Task: estimate the DFT-PBEsol result for the (11-20) surface of HfWC (space group P3m1, trigonal) (7.7 Å thick).
Answer: work function 3.56 eV

Task: estimate the rev-vdW-DF2 result for CoSO (space group P3m1, trigonal) (remark: doubtful).
Answer: lattice constant c 4.507 Å

Task: estimate the DFT (LDA) result for the (0001) surface of Pt2Ni (space group P-3m1, trigonal) (6.5 Å thick) (remark: doubtful: it includes the strain energy of another functional's geometry).
Answer: surface energy 1.61 J/m2

Q: What does DFT-PBEsol give for a B-for-Ge substitution (next to 6 Te) in SnGe2SeTe2 (space group P3m1, trigonal) (x_B = 12.5%) (remark: doubtful: the moment doesn't fit the electron count, so bands are partly filled on this k-mesh)?
A: The net spin moment of the cell is 0.889 μB and the largest spin moment on one atom is 0.079 μB.

Q: What does DFT (LDA) give for a two-dimensional structure of 3R-NbSe2 (layer count 2)?
A: The density of states within about 0.2 eV of the Fermi level is 0.892 states/eV per atom.

Q: What does DFT-PBEsol give for the (100) surface of VO2(R) (6.8 Å thick)?
A: The mean distance to the nearest neighbour is 1.822 Å, the distance between the film's outermost nuclei is 6.469 Å and the shortest distance between two atoms is 1.770 Å.

Q: What does RPBE give for a neutral Ba vacancy in orthorhombic perovskite BaTiO3 (referenced to the elemental phases, 30 atoms per supercell, biaxial ε∥ = +2.4% in (001)) (remark: doubtful: it includes the strain energy of another functional's geometry)?
A: The defect formation energy is 8.27 eV.

Q: What does DFT-PBEsol give for an As-for-Si substitution (next to 1 Ge and 3 Si) in Sn2Ge3Si3 (space group P3m1, trigonal) (x_As = 8.33%)?
A: The computed gap between filled and empty levels is 0.000 eV.

Task: estimate the SevenNet-l3i5 (machine-learned potential) result for BeO (space group P42/mnm).
Answer: volume 7.3 Å³/atom
Experimentally, BeO (P42/mnm) has a volume of 6.97 Å³/atom (diffraction).

Q: What does DFT-PBEsol give for the (11-20) surface of AgRu (space group P-6m2) (5.4 Å film)?
A: The work function is 4.66 eV.

Task: estimate the MACE-MPA-0 (machine-learned potential) result for Li2MnO2F (space group Cc, monoclinic).
Answer: volume 9.4 Å³/atom

Q: What does DFT (r2SCAN) give for the (001) surface of TiO2(B) (6.3 Å thick)?
A: The electron affinity is 4.22 eV.
In experiments on TiO2 (phase not stated), the electron affinity is 4 eV.

Task: estimate the hybrid DFT (HSE06) result for HfTiO4 (space group P21/m, monoclinic).
Answer: computed smallest direct gap 4.975 eV

Task: estimate the DFT (r2SCAN) result for Y2ScAlN4 (space group R-3m, rhombohedral).
Answer: computed widest gap near the Fermi level 0.676 eV and computed gap between filled and empty levels 0.676 eV

Q: What does HSE06@PBE give for neutral antisite Se on the S sublattice in WMoS2Se2 (space group P-6m2, hexagonal) (supercell size: 24 atoms)?
A: The computed widest gap near the Fermi level is 1.269 eV and the computed gap between filled and empty levels is 1.269 eV.
Experiment gives WMoS2Se2 (alloy, P63/mmc) an optical gap of 1.74 eV (nanostructure, UV-Vis absorbance).

Task: estimate the PBEsol+D3(BJ) result for the (100) surface of RbAuS (space group Cmcm) (6.6 Å film).
Answer: computed band gap 2.08 eV